First-principles data

Task: estimate the r²SCAN+rVV10 result for SnAg₂Te₃ (space group Immm).
Answer: shear modulus μ 25 GPa and Young's modulus (Y) 66 GPa

Task: estimate the r2SCAN result for Ga₄Co₃ (space group P4/mmm).
Answer: shear modulus μ 84 GPa and Young's modulus (Y) 210 GPa

Q: What does r²SCAN+rVV10 give for BiGeTe₃ (space group P3̄1m)?
A: The shear modulus μ is 13 GPa and the Young's modulus (Y) is 33 GPa.

Q: What does r2SCAN give for Fe₂AsSe₃ (space group Pm)?
A: The shear modulus μ is 93 GPa and the Young's modulus (Y) is 221 GPa.

Task: estimate the PBEsol result for VTi₃B₄ (space group Pm).
Answer: shear modulus μ 209.6 GPa and Young's modulus (Y) 484 GPa

Task: estimate the r²SCAN+rVV10 result for Be4As2S (space group P42/nmc).
Answer: shear modulus μ 67 GPa and Young's modulus (Y) 161 GPa

Q: What does r2SCAN give for B₃C₃N₂ (space group P4̄m2)?
A: The shear modulus μ is 393 GPa and the Young's modulus (Y) is 876 GPa.

Q: What does r²SCAN+U give for GaFeNiZnO₅ (space group P3m1)?
A: The shear modulus μ is 56 GPa and the Young's modulus (Y) is 153 GPa.

Task: estimate the r²SCAN+rVV10 result for Sb₈Se₃S₉ (space group P1̄).
Answer: shear modulus μ 16 GPa and Young's modulus (Y) 41 GPa

Q: What does r2SCAN give for Hf₃O₄H₄ (space group P2/c)?
A: The shear modulus μ is 103 GPa and the Young's modulus (Y) is 265 GPa.

Q: What does r2SCAN give for CrB2 (space group R-3m)?
A: The shear modulus μ is 213 GPa and the Young's modulus (Y) is 492 GPa.
In experiments on CrB2 (P6/mmm), the shear modulus is 175 GPa (single crystal, 300 K, rectangular parallelepiped resonance) and the Young's modulus is 540 GPa.

Task: estimate the r2SCAN result for K8Pb2O7(O2) (space group P1).
Answer: shear modulus μ 14 GPa and Young's modulus (Y) 37 GPa